{"compound": "Ti2SbS", "space_group": "P63/mmc", "method": "DFT (PBE)", "enthalpy of formation [eV/atom]": -0.97}
{"compound": "FeCa2O3Br", "space_group": "P4/nmm", "method": "r2SCAN+U+rVV10", "ρ [g/cc]": 4.07, "ΔE vs. competing phases [meV/atom]": -5}
{"compound": "SrCaAu2P2", "space_group": "P63/mmc", "method": "r2SCAN meta-GGA", "total magnetic moment per atom [μB per atom]": 0.00}
{"compound": "USb", "space_group": "R-3m", "lab value": "USb (Fm-3m): cohesive energy = 930 kJ/mol (heats of formation); USb (NaCl type, Fm-3m): density = 9.98 g/cm³", "method": "r2SCAN+rVV10", "ρ [g/cc]": 9.64, "ΔE vs. competing phases [meV/atom]": -73, "E_coh [eV/atom]": 5.06, "total density of states (TDOS) at EF [per eV per atom]": 0.29}
{"compound": "AlGaO3", "space_group": "R3c", "method": "DFT (PBE)", "ρ [g/cc]": 5.13, "E_coh [eV/atom]": 5.47}
{"compound": "2H-cuprous chromite", "lab value": "volume = 10.92 Å³/atom (diffraction)", "method": "r2SCAN+U", "V/N [Å³/atom]": 10.9}
{"compound": "IrSbP", "space_group": "P21/c", "method": "HSE06 hybrid DFT", "calculated band gap [eV]": 1.45}
{"compound": "NiAs-type CrTe", "space_group": "P63/mmc", "method": "r2SCAN meta-GGA", "enthalpy of formation [eV/atom]": -0.37}
{"compound": "Cs4PtO4", "space_group": "C2/m", "method": "r2SCAN+rVV10", "ρ [g/cc]": 6.16, "ΔE vs. competing phases [meV/atom]": -54, "E_coh [eV/atom]": 3.58}
{"compound": "elpasolite Cs2KScCl6", "space_group": "Fm-3m", "method": "HSE06 hybrid DFT", "calculated band gap [eV]": 5.70}
{"compound": "MnCuS2", "space_group": "Pna21", "method": "DFT (PBE)", "ρ [g/cc]": 4.00, "ΔE vs. competing phases [meV/atom]": 76, "E_coh [eV/atom]": 3.81, "total density of states (TDOS) at EF [per eV per atom]": 0.42}
{"compound": "NiCuLa2O5", "space_group": "C2/m", "method": "r2SCAN meta-GGA", "enthalpy of formation [eV/atom]": -2.46}